Computed values

LDA predicts that rhombohedral SrNa$_{4}$As$_{2}$ (R$\bar{3}$m) has a calculated energy band gap of 0.51 eV.
HSE06 predicts that trigonal BAl$_{3}$P$_{3}$Sb (P3m1) (remark: without LO-TO splitting) has a highest phonon wavenumber at q = 0 (without LO–TO splitting) of 689 cm⁻¹.
EAM (force field) predicts that tetragonal CuPt$_{2}$W (P4/mmm) has a single-crystal elastic constant C44 of 72.00 GPa, a Hill-averaged Poisson ratio of 0.382, a polycrystalline P-wave velocity of 3.742 km s⁻¹, a v$_{t}$ (polycrystal) of 1.633 km s⁻¹ and a Debye temperature derived from elastic moduli of 223.9 K.
PET-MAD-S 1.6 (machine-learned potential) gives orthorhombic Al$_{2}$GaP$_{3}$ (Imm2) (+3% biaxial strain in the (001) plane) an elastic strain energy of 13.53 meV per atom and a mean in-plane normal stress in the tension-positive convention of 3.443 GPa.
HSE06 predicts that Pb2GeTe2F2 (P-4m2) (on the lattice of Ba2GeTe2F2) has a lowest q = 0 optical phonon frequency ν$_{opt}$ (minus sign if imaginary) of -74.69 cm⁻¹.
r2SCAN+D3(BJ) predicts that K2CdSnS4 (C2) has a cell volume per atom of 27.7 Å^3/atom.
HISS predicts that MgScPtZn (F-43m) has a lowest q = 0 optical phonon frequency ν$_{opt}$ (minus sign if imaginary) of 85.11 cm⁻¹.
SCAN predicts that tetragonal Au$_{3}$Ta (I4/mmm) has a cell volume per atom of 16.8 Å^3/atom.
r2SCAN+D3(BJ) predicts that CdI2-type HfS$_{2}$ has a lowest q = 0 optical phonon frequency ν$_{opt}$ (minus sign if imaginary) of 157.9 cm⁻¹, a directionally averaged lattice thermal conductivity κ$_{L}$ at 300 K of 13.69 W/m·K, a κ$_{L}$ perpendicular to c at 300 K of 19.12 W/m·K, a lattice thermal conductivity κ$_{L}$ along c at 300 K of 2.842 W/m·K and a directionally averaged lattice thermal conductivity at 300 K without isotope scattering of 13.79 W/m·K.
PBEsol0 gives trigonal MgBaO$_{2}$ (P3$_{1}$21) a calculated minimum vertical band gap of 5.588 eV.
HSE06 gives monoclinic ordered Cs$_{2}$PtSTe$_{0.5}$Se$_{0.5}$ (Cm) a Γ-point frequency of the computational cell's topmost phonon branch of 310.3 cm⁻¹ and a mixing enthalpy with respect to Imm2 Cs$_{2}$PtSSe and Imm2 Cs$_{2}$PtSTe of 4.219 meV per atom.
PBEsol gives rhombohedral GaYSc$_{6}$O$_{12}$ (R$\bar{3}$) a cell volume per atom of 11.9 Å^3/atom.
r2SCAN predicts that Mg2CdZnO4 (R3m) has a cell volume per atom of 10.3 Å^3/atom.
PET-OMat-S (machine-learned potential) predicts that rhombohedral Zn$_{3}$Hg$_{2}$Mg$_{2}$Te$_{7}$ (R3m) has a heat of formation of -0.48 eV atom⁻¹.
HSE12 gives trigonal Ga$_{2}$Ag$_{2}$LaSr (P$\bar{3}$m1) (remark: doubtful: it relaxed to a cell whose proportions differ from the given one's by over 8%; without LO-TO splitting) a highest phonon wavenumber at q = 0 (without LO–TO splitting) of 155 cm⁻¹.
r2SCAN predicts that CdZnS2 (Pmn21) has a heat of formation of -0.90 eV atom⁻¹.
PBEsol predicts that monoclinic ZnHgMg$_{2}$Cd$_{2}$S$_{6}$ (Cm) has a total (electronic + ionic) dielectric constant of 9.5.
PBEsol gives tetragonal ordered Cs$_{0.5}$Rb$_{0.5}$NaS (P4mm) a Debye temperature derived from elastic moduli of 208.1 K.
r2SCAN gives ScNa2CsCl6 (R3) (remark: doubtful) an electron effective mass of 5.43 m0.
HISS gives monoclinic ordered GaSn$_{0.25}$Ge$_{0.75}$Se (Cm) (remark: doubtful: the gap is so narrow that the bands may be inverted) an electron effective mass of 0.07 m0.
PET-OMat-S (machine-learned potential) gives trigonal Al$_{2}$LuSi$_{2}$ (P$\bar{3}$m1) (+1.6% biaxial strain in the (0001) plane) a cell volume per atom of 19.9 Å^3/atom.
SevenNet-0 (machine-learned potential) predicts that rhombohedral TaTiC$_{2}$ (R3m) has a heat of formation of -0.65 eV atom⁻¹.
PBEsol predicts that Ge3Si (Pmma) (+3% biaxial strain in the (010) plane) (remark: without LO-TO splitting) has a highest phonon wavenumber at q = 0 (without LO–TO splitting) of 375 cm⁻¹.
HSE06 gives rhombohedral ordered In$_{0.5}$Ga$_{0.5}$O (R$\bar{3}$m) a calculated energy band gap of 0.00 eV.
N12 predicts that Ag2ZnTiTe4 (I-4) has a heat of formation of -0.24 eV atom⁻¹.
mBEEF gives trigonal Co$_{2}$BaO$_{6}$ (P$\bar{3}$1m) a net magnetic moment μ of 0.44 Bohr magnetons per atom.
PBEsol predicts that L10 VIr (P4/mmm) (-0.5% biaxial strain in the (100) plane) has a cell volume per atom of 13.4 Å^3/atom. As measured, unstrained VIr (P4/mmm) has a volume of 14.00 Å³/atom (diffraction).
PBEsol gives rhombohedral AlV$_{3}$NbTa (R3m) an electronic density of states near the Fermi level (within about 0.4 eV) of 1.057 states/eV per atom, a Γ-point frequency of the computational cell's topmost phonon branch of 462.5 cm⁻¹ and a mixing enthalpy with respect to R$\bar{3}$m Nb$_{2}$V$_{3}$Al and R$\bar{3}$m Ta$_{2}$V$_{3}$Al of 0.433 meV per atom.
PBEsol predicts that rhombohedral AuLaSi$_{2}$ (R$\bar{3}$m) (on the lattice of LaRhSi2) has a phonon-induced electrical resistivity parallel to the basal plane at 300 K of 27.68 uOhm cm, a c-axis resistivity due to electron-phonon scattering at 300 K of 34.62 uOhm cm, an electron-phonon coupling constant λ of 0.199 and an electron mean free path at 300 K of 16.61 nm.
HSE06 predicts that monoclinic Ga$_{5}$N$_{4}$Sb (Cm) (remark: doubtful) has an electronic density of states near the Fermi level (within about 0.2 eV) of 0.080 states/eV per atom.
LDA predicts that tetragonal ordered BaZr$_{0.5}$Ti$_{0.5}$N$_{2}$ (P4mm) has a lowest q = 0 optical phonon frequency ν$_{opt}$ (minus sign if imaginary) of 79.45 cm⁻¹.
HSE06 predicts that trigonal CdPb$_{5}$S$_{5}$Se (P3m1) (-1% uniaxial strain along [0001]) has a calculated energy band gap of 0.94 eV.